Task: estimate the MACE-MPA-0 (machine-learned potential) result for a freestanding sheet of HfSe2 (+4% biaxial strain in its plane).
Answer: energy difference ΔE with respect to the unstrained lattice 29.39 meV/atom and mean in-plane 2D stress (positive = tensile) 2.626 N/m

Q: What does LAK give for orthorhombic BaPbZr2O6 [Pmm2] (+1.6% uniaxial strain along [001], other dimensions held)?
A: The CBM effective mass is 0.72 m₀.

Task: estimate the LDA+SOC result for rhombohedral Sb (-1.5% biaxial strain in the (0001) plane) (remark: doubtful).
Answer: N(E) within ~0.2 eV of EF 0.106 states/eV per atom

Task: estimate the Tersoff (force field) result for orthorhombic SiGe [Pmm2] (+1.6% biaxial strain in the (001) plane).
Answer: energy difference ΔE with respect to the unstrained lattice 5.017 meV/atom and ⟨σ∥⟩ (tension positive) 2.322 GPa

Task: estimate the WC result for α-MgPd3.
Answer: N(E) within ~0.2 eV of EF 0.901 states/eV per atom

Q: What does PBEsol give for TlSe-type TlInS2 [I4/mcm]?
A: The enthalpy of formation is -0.52 eV/atom.

Q: What does r²SCAN give for orthorhombic SrNi2PbO6 [Amm2]?
A: The maximum site-projected spin moment is 0.960 Bohr magnetons.

Task: estimate the PBE result for rhombohedral Ga2Al5P2As5 [R3m] (-4.5% uniaxial strain along [1-100]).
Answer: theoretical lowest direct bandgap 0.991 eV

Task: estimate the PBEsol result for MgCdAl4O8 [F-43m].
Answer: ν_VRH 0.312, aggregate compressional wave velocity VP 8.246 km s⁻¹, transverse wave speed cT in a polycrystalline solid 4.309 km s⁻¹ and θD from the mean sound velocity 664.7 K

Q: What does PBE give for trigonal HfZrSnS6 [P3m1] (at 2 GPa)?
A: The volume change is -2.670 %.

Q: What does PBE give for monoclinic PdCoSi2 [P2_1/m] (+0.75% uniaxial strain along [100])?
A: The theoretical bandgap is 0.00 eV.

Q: What does MACE-MPA-0 (machine-learned potential) give for hexagonal LiLa2ZnTl2 [P-6m2]?
A: The enthalpy of formation is -0.35 eV/atom.

Q: What does r²SCAN give for orthorhombic Hf2ZrCN2 [Imm2]?
A: The theoretical bandgap is 0.00 eV.

Task: estimate the PBEsol result for monoclinic AgAlTe2 [Pm] (-1.5% uniaxial strain along [100]).
Answer: average volume per atom 26.8 Å³ per atom
As measured, unstrained AgAlTe2 (I-42d) has a volume of 29.31 Å³/atom (diffraction).

Task: estimate the r²SCAN result for orthorhombic KCoHfF7 [Cmcm].
Answer: maximum site-projected spin moment 2.770 Bohr magnetons

Q: What does PBE give for Ga3AlO6 [Cm] (-3.6% uniaxial strain along [010], other dimensions held)?
A: The theoretical bandgap is 2.74 eV.
As measured, Al0.5Ga1.5O3 (alloy, monoclinic beta, C2/m) has a band gap of 5.15 eV (film, XPS energy loss onset).